First-principles data

GGA-PBEsol predicts that rutile vanadium dioxide (under biaxial strain of +0.8% in the (001) plane) has a unit-cell parameter a of 4.576 Å, a c of 2.791 Å, a mass per unit volume of 4.713 g/cm^3, a mean NN distance of 1.908 Å, a shortest V–neighbor distance in the first coordination shell of 1.908 Å and a first-shell V bond distance (max.) of 1.935 Å. Experiment gives unstrained VO2 (tetragonal VO2(R), P42/mnm) a = 4.554, c = 2.856 Å (above the 68 C transition). Experiment gives unstrained VO2 (tetragonal, P42/mnm) a density of 4.65 g/cm³ (theoretical density). PBE+D3(BJ) predicts that S4Se2Sn3 (Cm, monoclinic) (under biaxial strain of -2.25% in the (001) plane) has a first-shell Se bond distance (max.) of 2.687 Å and an ε_zz (z normal to the (001) plane) of 1.990 %. GGA-PBE gives a free-standing 2D crystal of Br6GdY (under an in-plane biaxial strain of -1%) a maximum spin magnetic moment on a single atom of 6.767 μ_B, an energy relative to the unstrained structure of 0.865 meV/atom and an average in-plane stress (tensile positive) of -0.211 N/m. CHGNet 0.3.0 (machine-learned potential) predicts that LaPb3 (Pm-3m) (on the lattice of LaIn3) has a modulus of rigidity (Hill average) of 7.96 GPa, an E_Hill of 23.13 GPa, a C11 of 85.02 GPa, a C12 of 80.03 GPa, a C44 of 16.40 GPa and a ν_VRH of 0.453. GGA-PBE gives LiMnAs (P4/nmm) a maximum spin magnetic moment on a single atom of 3.922 μ_B. When it is measured, the ordered moment is 3.72 μB (for Mn, at 1.6 K, by neutron diffraction, on a powder). GGA-PBEsol predicts that AlO7Si2Y (C2, monoclinic) (remark: doubtful) has a hole effective mass (harmonic mean over directions) of 2.567 m0. GGA-PBE gives 1T-RhTe2 (P-3m1) (+1.2% biaxial strain in the (0001) plane) an average volume per atom of 26.5 A^3/atom. Measurements on unstrained RhTe2 (Pa-3) find a volume of 22.27 Å³/atom (diffraction). GGA-PBEsol predicts that C5GePb5Sn (Cm, monoclinic) has an average volume per atom of 19.8 A^3/atom. r²SCAN gives ordered Cd0.25Hg0.75Se (P-43m, cubic) (under biaxial strain of -1.5% in the (001) plane) a wavenumber of the lowest-lying optical phonon at the Brillouin zone centre (negative if imaginary) of 10.80 cm⁻¹. r²SCAN predicts that ordered Zr0.5Ti0.5Si2 (Amm2, orthorhombic) has a density of states within about 0.2 eV of the Fermi energy of 0.207 states/eV per atom. GGA-PBEsol gives Hf2ZrVN4 (Pmm2) (remark: doubtful: it includes the strain energy of another functional's geometry) a heat of formation of -1.71 eV per atom. MACE-MPA-0 (machine-learned potential) gives C4HfMoTa2 (R3m, rhombohedral) an average volume per atom of 11.3 A^3/atom. GW (G0W0 from PBE) gives t-hafnia (under biaxial strain of -0.8% in the (001) plane) a computed electronic band gap of 6.35 eV. Measurements on unstrained HfO2 (amorphous) find a band gap of 5.7 eV (electron energy loss spectroscopy). GGA-PBE predicts that C2NbZr (R-3m, rhombohedral) has an average volume per atom of 12.0 A^3/atom. GGA-PBEsol predicts that ordered CdSnS1.5Se0.5 (Cm, monoclinic) has a mass per unit volume of 5.909 g/cm^3, a mean NN distance of 2.723 Å, a unit-cell parameter a of 13.08 Å, a cell length b of 4.012 Å, a c of 6.939 Å and a lattice angle β of the conventional cell of 100.3 °. PET-OMAD-S (machine-learned potential) gives Pb3Se2SnTe2 (C2/m, monoclinic) an average volume per atom of 30.3 A^3/atom. DFT-LDA gives Al2GeSiO7 (Cm) a computed electronic band gap of 3.38 eV. DFT-LDA gives SnZnS2 (P-6m2) (remark: doubtful) a conduction-band effective mass of 0.85 m0. HSE03 gives a free-standing 2D crystal of GeSe (germanium selenide) an ionization potential (IP) of 4.42 eV. MACE-MPA-0 (machine-learned potential) predicts that NiAs-type MgTe (P63/mmc) has a total energy per atom referenced to the zinc-blende (B3) structure of 49.82 meV/atom. mBJ predicts that tetragonal yttrium oxychloride (under biaxial strain of +3% in the (001) plane) (remark: doubtful) has a hole effective mass (harmonic mean over directions) of 1.234 m0. DFT-LDA predicts that Cr3FeSi4 (R3, rhombohedral) (under biaxial strain of +2.4% in the (0001) plane) has a density of states within about 0.2 eV of the Fermi energy of 1.260 states/eV per atom and a maximum spin magnetic moment on a single atom of 0.000 μ_B. DFT-LDA predicts that MoSeTe (P-6m2) (+3.6% biaxial strain in the (0001) plane) has an energy relative to the unstrained structure of 31.42 meV/atom and a mean in-plane stress (negative in compression) of 6.379 GPa. GGA-PBE predicts that ordered In0.5Ga0.5Te (I222, orthorhombic) (+2% uniaxial deformation along [100]) has a first-shell Ga bond distance (max.) of 3.647 Å and an average strain perpendicular to the loading direction of -0.505 %. SevenNet-l3i5 (machine-learned potential) predicts that GeMoSi5W2 (Cm, monoclinic) (remark: without LO-TO splitting) has a highest phonon wavenumber at q = 0 (without LO–TO splitting) of 468 cm⁻¹. GGA-PBE gives ordered Si0.5Ge0.5 (Cm, monoclinic) a shortest Si–neighbor distance in the first coordination shell of 2.369 Å and a first-shell Si bond distance (max.) of 2.433 Å. PET-OMAD-S (machine-learned potential) gives N3Ti2Zr (P-3m1, trigonal) (-0.75% uniaxial deformation along [0001]) an average volume per atom of 10.1 A^3/atom. GGA-PBEsol gives ordered BaZr0.5Ti0.5O3 (Pmm2, orthorhombic) (remark: without LO-TO splitting) a highest phonon wavenumber at q = 0 (without LO–TO splitting) of 707 cm⁻¹. PET-OMAD-S (machine-learned potential) gives HfO8Sn3 (P-42m, tetragonal) (at 2 GPa) an average volume per atom of 11.1 A^3/atom. DFT-LDA predicts that Cu (copper) (Fm-3m, cubic) has an average volume per atom of 10.9 A^3/atom. Measurements on it find a volume of 11.50 Å³/atom (diffraction). PET-MAD-S 1.6 (machine-learned potential) predicts that GaAlN2 (P3m1) (+3% biaxial strain in the (0001) plane) has an energy relative to the unstrained structure of 26.07 meV/atom and a mean in-plane stress (negative in compression) of 12.16 GPa. CHGNet 0.3.0 (machine-learned potential) gives Ni3PtSi4 (Pm, monoclinic) (+1.5% uniaxial deformation along [010]) an average volume per atom of 13.0 A^3/atom.